First-principles data

We ran HSE06@PBE on orthorhombic ordered Ge0.125Si0.875 [Amm2] and found that its calculated band-gap energy is 1.05 eV.

When Ca3Mn2O8 [R-3m] is calculated with PET-OMat-S (machine-learned potential) (remark: without LO-TO splitting), the highest optical phonon frequency at Γ is 871 cm⁻¹.

When tetragonal NbN [I4_1md] is calculated with r2SCAN, the VRH shear modulus G is 245.2 GPa, the polycrystalline Young's modulus (Hill) is 590.2 GPa, the c11 is 726.7 GPa, the c12 is 152.3 GPa and the c13 is 146.8 GPa. In the lab, NbN (phase not stated) shows a shear modulus of 156 GPa (isotropic average). In the lab, NbN (ε, hexagonal, P63/mmc) shows a Young's modulus of 480 GPa.

We ran LDA on trigonal Ge2Sc2Te5 [P-3m1] and found that its calculated band-gap energy is 0.48 eV.

When ScRh6C2S2 [Pm] (+1% biaxial strain in the (100) plane) is calculated with PBE, the mean atomic volume is 13.9 Å³/atom.

We ran PBEsol on a sheet of HfTiS2Se2 (+1.6% biaxial strain in its plane) and found that its electron affinity is 5.49 eV.

When tetragonal YTaO4 [P-4m2] is calculated with PBE (remark: doubtful: it includes the strain energy of another functional's geometry), the ΔH_f is -3.19 eV per atom. Experimentally, YTaO4 (M' monoclinic, P2/c) has a formation enthalpy of -2067 kJ/mol (powder, 298 K, oxide melt solution calorimetry with literature oxide enthalpies).

We ran rev-vdW-DF2 on monoclinic ordered W0.75Mo0.25SeTe [Pm] and found that its mean atomic volume is 23.2 Å³/atom.

We ran r2SCAN on cubic ThSi2 [Fm-3m] and found that its ΔH_f is 0.24 eV per atom. As measured, ThSi2 (phase not stated) has a formation enthalpy of -41.6 kcal/mol (298 K).

When orthorhombic Fe2PtNi [Pmmm] is calculated with r2SCAN (remark: doubtful: it includes the strain energy of another functional's geometry), the ΔH_f is -0.20 eV per atom.

When tetragonal Ba2Mn2OSe2F2 [I4/mmm] (magnetic moments reversed on every other (101) plane) is calculated with PBE, the calculated band-gap energy is 0.86 eV.

When 1T-PtSe2 [P-3m1] (using the PtS2 cell parameters) is calculated with r2SCAN+rVV10, the c13 is 72.67 GPa, the c33 is 64.03 GPa, the c44 is 52.06 GPa and the ν_VRH is 0.299. In the lab, PtSe2 (layered, P-3m1) shows a C33 of 31.8 GPa (film, low-frequency Raman and coherent phonon spectroscopy).